{"compound": "Al2CuRh", "space_group": "Fm-3m", "method": "PET-OMat-S (machine-learned potential)", "mean atomic volume [Å³ per atom]": 13.5}
{"compound": "B2 LaMg", "method": "PET-MAD-S 1.6 (machine-learned potential)", "mean atomic volume [Å³ per atom]": 31.6, "lab value": "volume = 31.17 Å³/atom (diffraction)"}
{"compound": "hexagonal-diamond Ge", "method": "GFN1-xTB (tight binding)", "mean atomic volume [Å³ per atom]": 24.3, "lab value": "Ge (Fd-3m): volume = 22.64 Å³/atom (298 K, diffraction)"}
{"compound": "AlIn2N3", "space_group": "P3m1", "method": "PBEsol", "mean atomic volume [Å³ per atom]": 13.8}
{"compound": "CdI2-type PdTe2", "system": "+1.6% biaxial strain in the (0001) plane", "method": "WC", "mean atomic volume [Å³ per atom]": 24.8, "lab value": "unstrained PdTe2 (P-3m1): volume = 23.90 Å³/atom (113 K, diffraction)"}
{"compound": "OZn", "space_group": "F-43m", "system": "-1.2% biaxial strain in the (001) plane", "method": "Tersoff (force field)", "mean atomic volume [Å³ per atom]": 11.7, "lab value": "unstrained OZn (P63mc): volume = 11.90 Å³/atom (293 K, diffraction)"}
{"compound": "CHfMo", "space_group": "P3m1", "method": "PET-OMAD-S (machine-learned potential)", "mean atomic volume [Å³ per atom]": 13.8}
{"compound": "bcc Ta", "method": "r2SCAN", "mean atomic volume [Å³ per atom]": 18.0, "lab value": "volume = 18.06 Å³/atom (diffraction)"}
{"compound": "D022 Al3Ta", "space_group": "I4/mmm", "system": "at 9 GPa", "method": "PBEsol", "mean atomic volume [Å³ per atom]": 14.7, "lab value": "Al3Ta (I4/mmm) at ambient pressure: volume = 15.75 Å³/atom (293 K, diffraction)"}
{"compound": "O3-NaRhO2", "space_group": "R-3m", "method": "SCAN", "mean atomic volume [Å³ per atom]": 10.7, "lab value": "volume = 10.75 Å³/atom (diffraction)"}
{"compound": "N2TaV", "space_group": "P-6m2", "method": "SevenNet-l3i5 (machine-learned potential)", "mean atomic volume [Å³ per atom]": 10.0}
{"compound": "AlInN3Sc", "space_group": "P3m1", "method": "PBEsol", "mean atomic volume [Å³ per atom]": 10.7}
{"compound": "CaScSiH", "space_group": "P-6m2", "method": "PBEsol", "mean atomic volume [Å³ per atom]": 18.5}
{"compound": "GeSnC2", "space_group": "P-4m2", "method": "PBEsol+D3(BJ)", "mean atomic volume [Å³ per atom]": 13.6}
{"compound": "YAuO2", "space_group": "P63/mmc", "method": "PBEsol", "mean atomic volume [Å³ per atom]": 16.2}
{"compound": "ordered GaP0.5As0.5", "space_group": "P3m1", "method": "revTPSS", "mean atomic volume [Å³ per atom]": 21.5}
{"compound": "C2NbTi", "space_group": "P4/mmm", "method": "PBEsol", "mean atomic volume [Å³ per atom]": 10.5}
{"compound": "ordered Si0.5Ge0.25Sn0.25", "space_group": "Pmm2", "system": "+2.25% biaxial strain in the (001) plane", "method": "PET-OMAD-S (machine-learned potential)", "mean atomic volume [Å³ per atom]": 24.4}
{"compound": "C2HfW", "space_group": "P-3m1", "method": "SevenNet-l3i5 (machine-learned potential)", "mean atomic volume [Å³ per atom]": 11.8}
{"compound": "ordered Ga0.5Al0.5N", "space_group": "P4/mmm", "system": "+1.5% uniaxial strain along [110]", "method": "PET-OMat-S (machine-learned potential)", "mean atomic volume [Å³ per atom]": 9.2}
{"compound": "NiAgRu2", "space_group": "P4/mmm", "method": "PET-OMat-S (machine-learned potential)", "mean atomic volume [Å³ per atom]": 13.9}
{"compound": "sinoite (N2OSi2)", "system": "at 4 GPa", "method": "PBEsol", "mean atomic volume [Å³ per atom]": 11.6, "lab value": "N2OSi2 (Cmc21) at ambient pressure: volume = 11.82 Å³/atom (diffraction)"}
{"compound": "B3N2Sb", "space_group": "I-4m2", "method": "PBEsol", "mean atomic volume [Å³ per atom]": 9.8}
{"compound": "A15 V3Ir", "space_group": "Pm-3n", "method": "PBEsol", "mean atomic volume [Å³ per atom]": 13.2, "lab value": "volume = 13.70 Å³/atom (diffraction)"}